orthorhombic Ho2AgO4 [Cmce] by DFT (r2SCAN) (remark: 4f moments left out) => maximum local magnetic moment 0.20 Bohr magnetons, magnetization 0.00 T, energy gain of the FM state over the most stable alternative spin configuration -12 meV per magnetic atom
rhombohedral W6Fe7 [R-3m] by DFT (r2SCAN) => maximum local magnetic moment 2.63 Bohr magnetons, magnetization 0.00 T, absolute value of the spin polarization at E_F 0.00 %, energy gain of the FM state over the most stable alternative spin configuration -10 meV per magnetic atom
triclinic SrRhF6 [P-1] by DFT (r2SCAN) (remark: the magnetic order is undecided) => maximum local magnetic moment 0.58 Bohr magnetons, magnetization 0.11 T
cubic Gd3YO6 [Ia-3] by DFT (r2SCAN) => maximum local magnetic moment 6.85 Bohr magnetons, magnetization 0.00 T, energy gain of the FM state over the most stable alternative spin configuration -4 meV per magnetic atom
rhombohedral Nd4Hg3 [R-3] by DFT (r2SCAN) (remark: 4f moments left out) => maximum local magnetic moment 0.49 Bohr magnetons, magnetization 0.11 T, absolute value of the spin polarization at E_F 29 %
monoclinic Na3CrF6 [P21/c] by DFT (r2SCAN) (remark: the magnetic order is undecided) => maximum local magnetic moment 2.39 Bohr magnetons, magnetization 0.29 T, energy gain of the FM state over the most stable alternative spin configuration 0.0 meV per magnetic atom
tetragonal LaCo2Ge2 [I4/mmm] by DFT (r2SCAN) => maximum local magnetic moment 1.16 Bohr magnetons, magnetization 0.00 T, absolute value of the spin polarization at E_F 0.00 %, energy gain of the FM state over the most stable alternative spin configuration -26 meV per magnetic atom
trigonal V10Ga6C [P-31m] by DFT (r2SCAN) => maximum local magnetic moment 0.94 Bohr magnetons, magnetization 0.02 T, absolute value of the spin polarization at E_F 10 %, energy gain of the FM state over the most stable alternative spin configuration -22 meV per magnetic atom
alpha-NaMnO2 [C2/m] by DFT (r2SCAN) => maximum local magnetic moment 3.22 Bohr magnetons, magnetization 0.00 T, energy gain of the FM state over the most stable alternative spin configuration -73 meV per magnetic atom [experimental value: ordered moment = 2.92 μB (for Mn)]
MnFeSiO4 [Pnma] by r2SCAN+U => maximum local magnetic moment 4.25 Bohr magnetons, magnetization 0.00 T, energy gain of the FM state over the most stable alternative spin configuration -22 meV per magnetic atom
rhombohedral VP6O12 [R-3] by DFT (r2SCAN) => maximum local magnetic moment 0.07 Bohr magnetons, magnetization 0.04 T, absolute value of the spin polarization at E_F 88 %
rhombohedral Cu2TcBr6 [R-3] by DFT (r2SCAN) => maximum local magnetic moment 2.10 Bohr magnetons, magnetization 0.00 T, energy gain of the FM state over the most stable alternative spin configuration -16 meV per magnetic atom
YSc2 [R-3m] by DFT (r2SCAN) => maximum local magnetic moment 0.38 Bohr magnetons, magnetization 0.00 T, absolute value of the spin polarization at E_F 0.00 %, energy gain of the FM state over the most stable alternative spin configuration -26 meV per magnetic atom
Sr2CuMnO3S [P4/nmm] by DFT (r2SCAN) (remark: the magnetic order is undecided) => maximum local magnetic moment 3.24 Bohr magnetons, magnetization 0.40 T, absolute value of the spin polarization at E_F 78 %, energy gain of the FM state over the most stable alternative spin configuration 0.0 meV per magnetic atom [experimental value: ordered moment = 2.83 μB (for Mn, neutron powder diffraction)]
RuCu2Zn5 [I4/mmm] by DFT (r2SCAN) => maximum local magnetic moment 0.68 Bohr magnetons, magnetization 0.09 T, absolute value of the spin polarization at E_F 15 %, energy gain of the FM state over the most stable alternative spin configuration 10 meV per magnetic atom
orthorhombic Sr3FeTiO7 [Aea2] by r2SCAN+U (remark: the magnetic order is undecided) => maximum local magnetic moment 3.38 Bohr magnetons, magnetization 0.31 T, energy gain of the FM state over the most stable alternative spin configuration 0.0 meV per magnetic atom
spinel CuCr2Te4 by DFT (r2SCAN) => maximum local magnetic moment 3.10 Bohr magnetons, magnetization 0.36 T, absolute value of the spin polarization at E_F 37 %, energy gain of the FM state over the most stable alternative spin configuration 30 meV per magnetic atom [experimental value: ordered moment = 3.1118 μB (spinel, for Cr, 4.2 K, B site), saturation moment per atom = 0.71 μB (approximate value)]
cubic V6MnGa [Pm-3] by DFT (r2SCAN) => maximum local magnetic moment 2.55 Bohr magnetons, magnetization 0.02 T, absolute value of the spin polarization at E_F 2 %, energy gain of the FM state over the most stable alternative spin configuration 128 meV per magnetic atom
cubic Sr4Os6O19 [I23] by DFT (r2SCAN) => maximum local magnetic moment 0.64 Bohr magnetons, magnetization 0.00 T, energy gain of the FM state over the most stable alternative spin configuration -57 meV per magnetic atom
monoclinic Fe8Co2Si [C2/m] by DFT (r2SCAN) => maximum local magnetic moment 2.81 Bohr magnetons, magnetization 2.27 T, absolute value of the spin polarization at E_F 24 %, energy gain of the FM state over the most stable alternative spin configuration 79 meV per magnetic atom
hexagonal Mo4Ni3 [P6/mmm] by DFT (r2SCAN) => maximum local magnetic moment 0.43 Bohr magnetons, magnetization 0.19 T, absolute value of the spin polarization at E_F 9 %, energy gain of the FM state over the most stable alternative spin configuration 8 meV per magnetic atom
rhombohedral MgVO2 [R-3m] by r2SCAN+U => maximum local magnetic moment 2.18 Bohr magnetons, magnetization 0.00 T, energy gain of the FM state over the most stable alternative spin configuration -257 meV per magnetic atom
tetragonal Mg3MnTe4 [I-42m] by DFT (r2SCAN) => maximum local magnetic moment 4.43 Bohr magnetons, magnetization 0.00 T, energy gain of the FM state over the most stable alternative spin configuration -2 meV per magnetic atom
orthorhombic WO(PO4) [Pna21] by r2SCAN+U => maximum local magnetic moment 0.41 Bohr magnetons, magnetization 0.12 T, energy gain of the FM state over the most stable alternative spin configuration 1 meV per magnetic atom